Simulation summary

Formula & Space group & Case & Method & Result & experiment \\
\hline
β-Ga₂O₃ & - & +2% biaxial strain in the (001) plane & DFT (PBE) & unit-cell edge length a 12.72 Å; cell parameter along the b axis 3.149 Å; length of lattice vector c 5.829 Å; density ρ 5.497 g/cm³; average nearest-neighbour interatomic distance 1.899 Å; minimum first-shell coordination distance d_min of Ga 1.863 Å & Ga2O3 (monoclinic beta, C2/m): a = 12.219, b = 3.04, c = 5.805 Å (ceramic, powder XRD, on the paper's own axes); unstrained Ga2O3 (beta, C2/m): density = 5.88 g/cm³ \\
HfVO4 & Pmmn & at 8 GPa & DFT (PBEsol) & unit-cell edge length a 3.433 Å; cell parameter along the b axis 3.387 Å; length of lattice vector c 9.901 Å; density ρ 8.463 g/cm³; average nearest-neighbour interatomic distance 1.965 Å; ⟨d⟩ from the V site to its 8 NNs 2.084 Å & - \\
LiAgV2F8 & Cmcm & - & PBE+U & unit-cell edge length a 10.28 Å; cell parameter along the b axis 8.082 Å; length of lattice vector c 6.611 Å & - \\
galena (PbS) & Fm-3m & - & DFT (r2SCAN) & unit-cell edge length a 5.975 Å; density ρ 7.452 g/cm³; average nearest-neighbour interatomic distance 2.987 Å; minimum first-shell coordination distance d_min of Pb 2.987 Å; distance from lead to the furthest atom in its first coordination sphere 2.987 Å & a = 5.936 Å (cubic, 299 K), density = 7.5 g/cm³ (cubic) \\
Al₃GaZn₂O₈ & Cm & +1.5% biaxial strain in the (001) plane & DFT (PBE) & unit-cell edge length a 17.61 Å; cell parameter along the b axis 3.165 Å; length of lattice vector c 5.323 Å; density ρ 4.614 g/cm³; average nearest-neighbour interatomic distance 1.924 Å; minimum first-shell coordination distance d_min of Al 1.756 Å & - \\
KHAs2O6 & P21/c & +3.6% biaxial strain in the (100) plane & DFT (PBE) & unit-cell edge length a 6.082 Å; cell parameter along the b axis 10.18 Å; length of lattice vector c 9.693 Å; density ρ 3.185 g/cm³; average nearest-neighbour interatomic distance 1.706 Å; minimum first-shell coordination distance d_min of O 1.013 Å & - \\
MoN & P63/mmc & - & DFT (LDA) & unit-cell edge length a 2.818 Å; length of lattice vector c 11.23 Å; density ρ 9.459 g/cm³; average nearest-neighbour interatomic distance 2.134 Å; minimum first-shell coordination distance d_min of Mo 2.119 Å; distance from molybdenum to the furthest atom in its first coordination sphere 2.179 Å & MoN (phase not stated): density = 9180 kg/m³ \\
Bi₂TiZn & P3m1 & +1.2% biaxial strain in the (0001) plane & DFT (PBE) & unit-cell edge length a 4.429 Å; length of lattice vector c 7.272 Å; density ρ 7.139 g/cm³; average nearest-neighbour interatomic distance 2.780 Å; minimum first-shell coordination distance d_min of Zn 2.788 Å; distance from zinc to the furthest atom in its first coordination sphere 2.993 Å & - \\